First-principles data

With HSEsol, we obtain for InCu2Bi (Pmmn) a computed bandgap energy of 0.0 eV.

Calculations on Al3 Cu2 Pd1 Sc2 Zr1 (Amm2) with r²SCAN yield a heat of formation of -0.6 eV atom⁻¹.

Calculations on Ga6 N1 P3 Sb2 (Cm) with SevenNet-0 (machine-learned potential) yield a G_VRH of 19.98 GPa, a VRH-averaged elastic modulus E of 53.43 GPa, a Γ-point frequency of the computational cell's topmost phonon branch of 335.2 cm⁻¹, a polycrystalline Poisson's ratio ν (Hill average) of 0.337, an empirically predicted hardness HV of 3.017 GPa and an isotropic aggregate VP of 4.066 km s⁻¹.

With PET-OMAD-S (machine-learned potential), we obtain for Au2 In1 (I4/mmm) an elastic stiffness c44 of 13.93 GPa, a polycrystalline Poisson's ratio ν (Hill average) of 0.455, an isotropic aggregate VP of 2.794 km s⁻¹, a transverse elastic wave velocity in the polycrystal of 0.806 km s⁻¹ and a Debye temperature derived from elastic moduli of 103.2 K.

With DFT-LDA, we obtain for As1 Ge2 P2 Sb1 Zn2 (P1) a hole eff. mass (directional harmonic avg.) of 0.073 mₑ.

With PBEsol+D3(BJ), we obtain for Cd2 Mg2 S1 Se3 (P3m1) (remark: doubtful: it includes the strain energy of another functional's geometry) a heat of formation of -0.9 eV atom⁻¹.

Calculations on C4 Si1 Ti2 V1 (P3m1) with PET-OMat-S (machine-learned potential) yield a G_VRH of 64.15 GPa, a VRH-averaged elastic modulus E of 171.5 GPa, an elastic stiffness c11 of 278.1 GPa, an elastic stiffness c12 of 128.0 GPa, an elastic stiffness c13 of 134.1 GPa and an elastic stiffness c33 of 229.7 GPa.

Calculations on Al1 Ni1 Pt2 (P4/mmm) with optB86b-vdW yield a density of states N(E) averaged over approximately EF ± 0.2 eV of 0.915 states/eV per atom and a ⟨vF⟩ of 2.857 10⁵ m/s.

Calculations on Cu1 Ge3 Ni1 O8 (Cm) (-1.5% biaxial strain in the (100) plane) with PET-OMat-S (machine-learned potential) (remark: without LO-TO splitting) yield a top zone-centre optical mode of 711 cm⁻¹.

Calculations on ordered Sn0.25Ge0.75 (R3m) with HISS yield a V/N of 25 Å³ per atom.

As measured, ZrO2 (monoclinic, P21/c) has a smallest direct gap of 5.3 eV (electron energy loss spectroscopy). With PBE0, we obtain for cubic zirconium(IV) oxide a computed minimum direct band gap of 6.118 eV.

As measured, unstrained BaTiO3 (R3m) has a highest zone-centre phonon of 522 cm⁻¹ (single crystal, Raman scattering). Calculations on rhombohedral barium metatitanate (-0.8% uniaxial strain along [1-100]) with GGA-PBEsol (remark: without LO-TO splitting) yield a top zone-centre optical mode of 514 cm⁻¹.

With GGA-PBEsol, we obtain for stannite-type Cu2CdGeTe4 (remark: without LO-TO splitting) a top zone-centre optical mode of 220 cm⁻¹.

With PBEsol+DMFT, we obtain for VNbMoP3 (R3) a maximum dynamically screened moment of a d shell in the paramagnetic state of 0.217 Bohr magnetons, a largest unscreened (instantaneous) d-shell local moment of 1.856 Bohr magnetons and a quasiparticle mass renormalisation of 1.178.

Calculations on CsK2InCl6 (R-3) with GGA-PBEsol (remark: doubtful) yield a hole eff. mass (directional harmonic avg.) of 4.005 mₑ.

Calculations on FeRu2In (R-3m) with PBEsol+SOC yield a net magnetization of 0.0 μB per atom.

With GGA-PBEsol, we obtain for C1 Hf1 N1 Nb1 (P-6m2) (remark: without LO-TO splitting) a top zone-centre optical mode of 715 cm⁻¹.

Calculations on Ba2GaNbO6 (Fm-3m) (-1.5% biaxial strain in the (111) plane) with HSE yield a computed bandgap energy of 4.8 eV.

Calculations on Ca1 F4 Rb2 (I4/mmm) with r2SCAN+D3(BJ) (remark: doubtful) yield a hole eff. mass (directional harmonic avg.) of 5.241 mₑ.

Calculations on Cd1 Mg1 Se3 Zn1 (P1) with GGA-PBEsol yield a computed bandgap energy of 1.3 eV.

With WC, we obtain for B1 Ga1 P2 (P-4m2) (-0.5% uniaxial strain along [001]) a V/N of 16 Å³ per atom.

With HSE, we obtain for Bi1 Br6 Cd1 In1 (P312) a theoretical density of 4.504 g/cm³, a mean nearest-neighbor separation of 2.869 Å, a lattice parameter a of 7.305 Å, a lattice constant c of 7.306 Å and an average bond length from Br to its 2 closest atoms of 2.837 Å.

With rMS-RPBEl, we obtain for PdNi2 (Fmmm) a net magnetization of 0.6 μB per atom.

Calculations on Pb2 Si3 (R-3m) with PET-OMAD-S (machine-learned potential) yield a heat of formation of 0.4 eV atom⁻¹.

With PBEsol+DMFT, we obtain for Ag1 In1 Ni1 (F-43m) a maximum dynamically screened moment of a d shell in the paramagnetic state of 0.067 Bohr magnetons, a largest unscreened (instantaneous) d-shell local moment of 0.940 Bohr magnetons and a quasiparticle mass renormalisation of 1.247.

With GGA-PBEsol, we obtain for PbGeSi6 (Cm) a heat of formation of 0.2 eV atom⁻¹.

With r²SCAN, we obtain for AlBN2 (Pmn21) (+3% biaxial strain in the (100) plane, other dimensions held) a mean nearest-neighbor separation of 1.677 Å, a shortest N–neighbor distance in the first coordination shell of 1.581 Å and a d_max from N to its first coordination shell of 1.924 Å.

With PET-OMAD-S (machine-learned potential), we obtain for Ge2 Hf1 Si2 W1 (P4mm) (remark: without LO-TO splitting) a top zone-centre optical mode of 352 cm⁻¹.

Calculations on Rb2 Se4 Sn2 Sr1 (C2/m) with HSE yield a computed bandgap energy of 1.2 eV.

Calculations on H1 I2 K1 (I4/mcm) with AFQMC yield an E_coh of 2.358 eV atom⁻¹.

With OFR2, we obtain for H1 Sb1 Si1 (R3m) (remark: doubtful) a hole eff. mass (directional harmonic avg.) of 0.270 mₑ.

Calculations on TeSnO4 (P213) with r2SCAN+rVV10 yield a heat of formation of -1.0 eV atom⁻¹.